Calculated properties

According to PBEsol, Ag3VS3Se (R3m) has a cell length a of 8.454 Å and a cell length c of 9.954 Å.

At the HSE06 level, K3LaF6 (C2/m) shows a cell length a of 11.50 Å, a b-axis lattice constant of 6.733 Å, a cell length c of 6.570 Å, a crystal density of 2.927 g/cc, a ⟨d_NN⟩ of 2.412 Å and a β (conventional cell) of 124.3 deg.

At the r²SCAN level, Sn_Bi in Ca4NBiSe (Cmcm) (1 in every 4 substituted) shows a cell length a of 6.720 Å, a b-axis lattice constant of 15.61 Å, a cell length c of 6.725 Å, an average nearest-neighbor distance at the 9-coordinate dopant site of 3.292 Å and a relative change in volume per atom of -0.119 %.

According to r²SCAN, Ti_V in V2W (I4/mmm) (1 in every 18 substituted) has a cell length a of 3.062 Å, a cell length c of 9.096 Å, an average nearest-neighbor distance at the 8-coordinate dopant site of 2.688 Å and a relative change in volume per atom of 0.839 %.

At the HSE06 level, Pb_Mg in MgAl2O4 spinel (1 in every 8 substituted) shows a cell length a of 8.161 Å, an average nearest-neighbor distance at the 4-coordinate dopant site of 2.203 Å and a relative change in volume per atom of 3.103 %.

At the rev-vdW-DF2 level, Zr2Se3Te (Cc) shows a cell length a of 13.79 Å, a b-axis lattice constant of 7.624 Å, a cell length c of 6.603 Å, a crystal density of 5.514 g/cc, a ⟨d_NN⟩ of 2.715 Å and a β (conventional cell) of 108.4 deg.

According to r²SCAN, MoPt2SiGe2 (Pmc21) has a cell length a of 3.546 Å, a b-axis lattice constant of 9.415 Å, a cell length c of 5.589 Å, a crystal density of 11.74 g/cc, a ⟨d_NN⟩ of 2.471 Å and a minimum atomic pair distance r_min of 2.413 Å.

According to HSE06, Nb_Zr (site 3 of 6) in Zr6O11 (Pmm2) (8.33% Nb-doped) has a cell length a of 3.578 Å, a b-axis lattice constant of 3.584 Å, a cell length c of 15.48 Å, an average nearest-neighbor distance at the 4-coordinate dopant site of 1.984 Å and a relative change in volume per atom of -0.401 %.

According to r²SCAN, Cs_Rb in Rb2SeF4Br2 (I4/mmm) (1 in every 8 substituted) has a cell length a of 7.243 Å, a cell length c of 9.082 Å, an average nearest-neighbor distance at the 4-coordinate dopant site of 2.930 Å and a relative change in volume per atom of 1.929 %.

At the PBEsol level, Cl_S in Pb2SSe (P4mm) (1 in every 8 substituted) shows a cell length a of 4.263 Å, a cell length c of 6.031 Å, an average nearest-neighbor distance at the 6-coordinate dopant site of 3.157 Å and a relative change in volume per atom of 0.617 %.

According to r²SCAN, Cr substituting for Nb in A15 Nb3Al (Pm-3n) (1 in 24) has a cell length a of 5.175 Å, an average nearest-neighbor distance at the 14-coordinate dopant site of 3.010 Å and a relative change in volume per atom of -0.442 %.

According to r²SCAN, SrPdIn (P-6m2) has a cell length a of 4.638 Å and a cell length c of 4.421 Å.

At the r²SCAN level, Ni_Cr (14-fold site) in delta-Cr (1 in every 32 substituted) shows a cell length a of 4.505 Å, an average nearest-neighbor distance at the 14-coordinate dopant site of 2.618 Å and a relative change in volume per atom of -0.230 %.

At the r²SCAN level, Li3TaNb2Co3Al3 (Cc) shows a cell length a of 7.388 Å, a b-axis lattice constant of 12.66 Å, a cell length c of 7.335 Å, a crystal density of 6.654 g/cc, a ⟨d_NN⟩ of 2.497 Å and a β (conventional cell) of 110.2 deg.

At the PBEsol level, Gd substituting for Nb in cubic perovskite BaNbO3 (Pm-3m) (1 in 7) shows a cell length a of 4.117 Å, an average nearest-neighbor distance at the 6-coordinate dopant site of 2.214 Å and a relative change in volume per atom of 3.293 %.

According to r²SCAN, Al_Co (6-fold site) in Ti4Co7Ge6 (Im-3m) (1 in every 14 substituted) has a cell length a of 7.654 Å, an average nearest-neighbor distance at the 6-coordinate dopant site of 2.496 Å and a relative change in volume per atom of 2.514 %.

According to r²SCAN, MgAg2MnO4 (P2/m) has a cell length a of 5.184 Å, a b-axis lattice constant of 2.961 Å and a cell length c of 6.405 Å.

At the HSE06 level, Zr2N2S (P-3m1) shows a cell length a of 3.604 Å, a cell length c of 6.411 Å, a crystal density of 5.585 g/cc, a ⟨d_NN⟩ of 2.266 Å and a minimum atomic pair distance r_min of 2.128 Å. As measured, it has a = 3.605, c = 6.412 Å (diffraction).

At the r²SCAN level, Ga4Al2PSb5 (P3m1) shows a cell length a of 4.251 Å and a cell length c of 21.08 Å.

According to r²SCAN, K2AgAuS2 (Amm2) has a cell length a of 9.185 Å, a b-axis lattice constant of 4.369 Å, a cell length c of 7.605 Å, a crystal density of 4.866 g/cc, a ⟨d_NN⟩ of 2.717 Å and a mean separation ⟨d⟩ between sulfur and its 3 closest neighbors of 2.538 Å.

According to r²SCAN, Y substituting for Hf (site 3 of 3) in Hf5RuZn4 (P4/mmm) (4% Y) has a cell length a of 3.275 Å, a cell length c of 16.41 Å, an average nearest-neighbor distance at the 14-coordinate dopant site of 3.079 Å and a relative change in volume per atom of 0.728 %.

According to HSE06, Bi2SSe2 (Pnma) has a cell length a of 12.05 Å, a b-axis lattice constant of 4.076 Å, a cell length c of 11.44 Å, a crystal density of 7.187 g/cc, a ⟨d_NN⟩ of 2.705 Å and a minimum atomic pair distance r_min of 2.668 Å.

At the r²SCAN level, Au12Ag3Cu (P4/mmm) shows a cell length a of 4.118 Å and a cell length c of 16.14 Å.

According to r²SCAN, In substituting for Zn in ZnSiN2 (I-42d) (1 in 8) has a cell length a of 4.499 Å, a cell length c of 8.316 Å, an average nearest-neighbor distance at the 4-coordinate dopant site of 2.160 Å and a relative change in volume per atom of 2.858 %.